At the r2SCAN+U level, VO2 in C2/m shows a V/N of 12.0 Å3/atom. When VO2 (P21/c) is measured, the volume is 9.79 Å³/atom (diffraction).
At the r2SCAN level, CsLa12Zn6Ge5AsO13 in P2/m shows a V/N of 20.1 Å3/atom.
At the r2SCAN level, Ag₄Ir₆O₁₉ in Imm2 shows a V/N of 13.9 Å3/atom.
At the r2SCANh level, Cu₁₂Hg₅BeIn₁₂S₃₀ in P1 shows a V/N of 21.6 Å3/atom.
At the r2SCAN level, Be₃GaAlSi₆O₁₈ in P-31c shows a V/N of 11.8 Å3/atom.
According to r2SCAN, Nd7CO10 in P-1 has a V/N of 15.6 Å3/atom.
At the r2SCAN level, L10 TiGa in P4/mmm shows a V/N of 15.4 Å3/atom.
At the vdW-DF3-opt2 level, Ga(NH2)F2 in Cc shows a V/N of 9.0 Å3/atom.
According to r2SCAN, Li₂Mo₃Se₄ in R-3 has a V/N of 18.9 Å3/atom.
According to r2SCAN+rVV10, VOF₃ in Imm2 has a V/N of 12.2 Å3/atom. Experimentally, VOF3 (P21/c) has a volume of 13.02 Å³/atom (183 K, diffraction).
According to r2SCAN+U+rVV10, TiP₂O₇ in R3 has a V/N of 12.7 Å3/atom.
At the r2SCAN level, ZnSc₃N₂ in P6₃/mmc shows a V/N of 14.3 Å3/atom.
According to r2SCAN, V₃O₇ in C2/m has a V/N of 11.6 Å3/atom.
According to r2SCAN, NaBTeO₅ in Pna2₁ has a V/N of 11.6 Å3/atom.
According to r2SCAN, Hg₅Zr₁₁N₇ in R3m has a V/N of 16.1 Å3/atom.
According to r2SCAN, CuAl2-type Mo₂B has a V/N of 12.1 Å3/atom. Measurements on it find a volume of 12.15 Å³/atom (diffraction).
At the r2SCANh level, Zn₈RhGe₆TaO₂₄ in P-1 shows a V/N of 9.5 Å3/atom.
According to r2SCAN+rVV10, Ba₇Hf₈S₂₃ in Pc has a V/N of 24.6 Å3/atom.
According to r2SCAN, Chevrel-phase MgMo₃Se₄ in P-1 has a V/N of 20.9 Å3/atom.
At the r2SCANh level, TlLa16Ir15O48 in P-1 shows a V/N of 12.8 Å3/atom.
According to r2SCAN, W2NiPt3 in C2/m has a V/N of 14.6 Å3/atom.
According to r2SCAN+U, FeAl₁₀Mo₉O₃₀ in P1 has a V/N of 11.9 Å3/atom.
At the HSE06+D3 level, Hg₂InGa₂AlS₈ in P-4 shows a V/N of 22.3 Å3/atom.
At the r2SCAN+rVV10 level, Cu2TiCl6 in P-1 shows a V/N of 20.9 Å3/atom.
At the r2SCAN level, Ce₃N₄ in I-43d shows a V/N of 14.6 Å3/atom.
According to r2SCAN+rVV10, BiPS₄ in Ibca has a V/N of 23.9 Å3/atom. Experiment gives it a volume of 24.13 Å³/atom (diffraction).
According to r2SCAN+rVV10, KInTe2 in R3m has a V/N of 38.8 Å3/atom. In the lab, KInTe2 (I4/mcm) shows a volume of 33.78 Å³/atom (296 K, diffraction).
According to r2SCAN, Sc₆Rh₈Pb₃ in P-3m1 has a V/N of 17.9 Å3/atom.
At the r2SCAN level, CuHf3S6 in P-31m shows a V/N of 19.9 Å3/atom.
According to r2SCAN, Ag₂UO₄ in Cmce has a V/N of 14.7 Å3/atom.
According to rev-vdW-DF2, MoTeSe in P321 has a V/N of 23.9 Å3/atom.
According to r2SCAN+rVV10, In2HfI6 in P21/c has a V/N of 38.9 Å3/atom.